Simulation summary

formula & space group & system & functional & remark & calculated electronic band gap [eV] & experiment \\
\hline
Cs$_{3}$Sb$_{2}$Br$_{9}$ & P$\bar{3}$m1, No. 164 & - & HSE & - & 2.58 & optical gap 2.3 eV (trigonal) \\
gamma-CuI & - & geometry optimized at the r²SCAN+rVV10 level & r2SCAN0 & - & 3.72 & band gap 3.12 eV (γ, zincblende, 0 K, direct) \\
orthorhombic ZnSb & - & - & PBE0 & - & 1.11 & band gap 0.56 eV (orthorhombic, 0 K) \\
CrOCl & Pmmn & on the r2SCAN+U+rVV10 structure & PBEsol with its own U and V & - & 2.42 & band gap 2.8 eV \\
CsYHgSe$_{3}$ (cesium yttrium mercury selenide) & Cmcm, No. 63 & geometry optimized at the r²SCAN+rVV10 level & B3LYP & - & 2.67 & band gap 2.54 eV (single crystal, (001) face, single-crystal optical absorption) \\
NaCl (sodium chloride) & - & - & AM05 & - & 5.05 & band gap 8.5 eV (NaCl structure, approximate value) \\
Ba5Ta4O15 & P-3m1 & on the r2SCAN structure & GLLB-SC & - & 5.37 & band gap 4.5 eV (powder, diffuse reflectance) \\
Ca3Al2Si3O12 & Ia-3d & - & HSE06+D3 & - & 7.26 & - \\
spinel Cr$_{2}$CdS$_{4}$ & Fd$\bar{3}$m, No. 227 & - & GGA-PBEsol & - & 0.20 & optical gap 1.57 eV (optical absorption edge at room temperature) \\
SrAl$_{2}$O$_{4}$ (strontium aluminum oxide) & P2$_{1}$, No. 4 & - & GGA-PBEsol & - & 4.20 & band gap 6.5 eV \\
Li$_{2}$SO$_{4}$·H$_{2}$O & P2$_{1}$, No. 4 & using the r²SCAN-relaxed structure & HSE06 with spin-orbit coupling & - & 7.70 & - \\
rock-salt SrTe & Fm$\bar{3}$m, No. 225 & geometry optimized at the r²SCAN+rVV10 level & LC-ωPBE & - & 6.78 & smallest direct gap 3.6 eV (optical spectroscopy) \\
KNb$_{3}$O$_{8}$ (potassium niobium oxide) & Cmcm, No. 63 & - & HSEsol & - & 4.20 & optical gap 3.06 eV (solid-state synthesis, photocatalyst powder) \\
alpha-GeSe & Pnma & - & B3LYP & it relaxed far from the starting structure & 2.35 & band gap 1.16 eV (orthorhombic) \\
β-UO$_{3}$ & - & - & r2SCANh & - & 2.75 & band gap 2.17 eV (experimental value quoted from Idriss) \\
HoMnO3 & P63cm & - & r2SCANh & 4f levels left out & 2.10 & optical gap 1.35 eV (powder, absorption edge) \\